Computed values

According to optB86b-vdW, indium(I) oxide in P6<sub>3</sub>mc (at the lattice parameters of Sc<sub>2</sub>O) has a density of states within about 0.2 eV of the Fermi energy of 0.296 states/eV per atom. At the GGA-PBEsol level, Ag<sub>2</sub>Pd<sub>2</sub>Ni in P2/m shows a density of states within about 0.4 eV of the Fermi energy of 0.934 states/eV per atom, a spin polarization ratio near the Fermi energy of -37.67 %, a highest Gamma-point phonon wavenumber of the calculated cell of 247.6 cm^-1, a maximum spin magnetic moment on a single atom of 0.646 Bohr magnetons and an energy of mixing ΔE<sub>mix</sub> (reference states: Pd<sub>4</sub>Ni and Ag<sub>4</sub>Ni, both in space group R-3m) of -11.57 meV/atom. According to r²SCAN, argutite (germania) (strained +4.5% in shear between [001] and [110]) (remark: without LO-TO splitting) has a maximum zone-center phonon frequency (no LO-TO splitting) of 857 cm^-1. As measured, unstrained GeO2 (rutile-type, P42/mnm) has a highest zone-centre phonon of 873 cm⁻¹ (300 K, micro-Raman spectroscopy). At the PBEsol+D3(BJ) level, SrMg<sub>6</sub>Al<sub>2</sub> in P4/mmm shows a volume of 22.9 Å3/atom. At the SevenNet-l3i5 (machine-learned potential) level, RhCu<sub>2</sub>In in P4/mmm (uniaxially strained by +1.2% along [001]) shows a volume of 14.9 Å3/atom. At the HSE06@PBE level, B<sub>2</sub>NP in P-4m2 (under biaxial strain of +1.6% in the (001) plane) shows a calculated E<sub>g</sub> of 1.30 eV. According to DD-r²SCANH, SiSSe in C2/m (-1.5% biaxial strain in the (001) plane) has a calculated lowest direct bandgap of 4.681 eV. According to AM05, Mn<sub>2</sub>FeGa in P4/mmm has a calculated E<sub>g</sub> of 0.00 eV. At the LAK level, CuAgAl<sub>2</sub>O<sub>4</sub> in P-6m2 (1/1 superlattice) (remark: doubtful: it includes the strain energy of another functional's geometry) shows an E<sub>f</sub> of -2.30 eV atom⁻¹. At the GGA-PBEsol level, 9R-zinc sulphide in R3m shows a low-frequency dielectric constant of 8.9. In the lab, ZnS (phase not stated) shows a static permittivity of 8.7 (polycrystal, static (0 Hz)). At the mBEEF level, Co<sub>2</sub>RuSi<sub>2</sub> in I4/mmm (under biaxial strain of +2% in the (001) plane) shows a volume of 12.1 Å3/atom. According to r²SCAN, FrRb2Ag3Sb2 in R-3m has a m<sub>e</sub>* of 0.32 m0.